Computed values

crystal; symmetry; case; method; remark; result; observed
LiZrPdAl; F-43m; -; PET-MAD-S 1.6+D3(BJ) (machine-learned potential); -; volume 15.6 Å³ per atom; -
monoclinic zirconium dioxide; -; -; HSE; -; theoretical band gap 5.17 eV; band gap 5.5 eV
Nb4C3; I4/mmm; -; r²SCAN; -; "resistivity from phonons at 300 K (in the basal plane) 41.17 μΩ cm; resistivity from phonons at 300 K (along c) 92.51 μΩ cm; electron-phonon coupling constant λ 0.781; electrons' mean free path at 300 K 3.672 nm"; -
HgCd3S3Se; R3m; -; SCAN; -; volume 26.2 Å³ per atom; -
La4Mg3Ga; R-3m; uniaxially strained by +1.5% along [1-100]; HSEsol; -; volume 29.4 Å³ per atom; -
AlGa3Sb3As; Pm; -; GGA-PBEsol; -; bulk modulus 55 GPa; -
CaCuF6; R-3; (0001)-plane biaxial strain: +1.6%, cell clamped out of plane; HSE; -; largest spin moment on one atom 0.580 μB; -
Zr3In2Al; P4/mmm; -; HSEsol; -; theoretical band gap 0.00 eV; -
In4SeS5; Cm; -; r2SCAN+D3(BJ)-ATM; -; volume 23.6 Å³ per atom; -
BaCuAs2; Cmcm; (001) in-plane biaxial strain of -0.5%; GGA-PBEsol; -; lowest optical phonon at the zone centre (negative if imaginary) 76.37 cm⁻¹; -
iron trialuminide; P42/mnm; -; r²SCAN; -; volume 15.2 Å³ per atom; -
InBSb2; P-4m2; uniaxially strained by +1.6% along [001]; r²SCAN; -; "density of states within about 0.2 eV of the Fermi level 0.088 states/eV per atom; energy relative to the unstrained cell 1.882 meV/atom; uniaxial stress, positive in tension 1.426 GPa"; -
In2Ga2AlSb5; R3m; -; LDA; doubtful: it includes the strain energy of another functional's geometry; formation energy -0.08 eV per atom; -
Hf3NbRh2; P4/mmm; -; GGA-PBEsol; -; lowest optical phonon at the zone centre (negative if imaginary) 66.53 cm⁻¹; -
Cd3Hg2Zn3S8; P3m1; (0001) in-plane biaxial strain of -3%; GGA-PBEsol; -; theoretical smallest direct gap 0.430 eV; -
MgScAlHfN4; P2/m; -; GGA-PBEsol; -; bulk modulus 215 GPa; -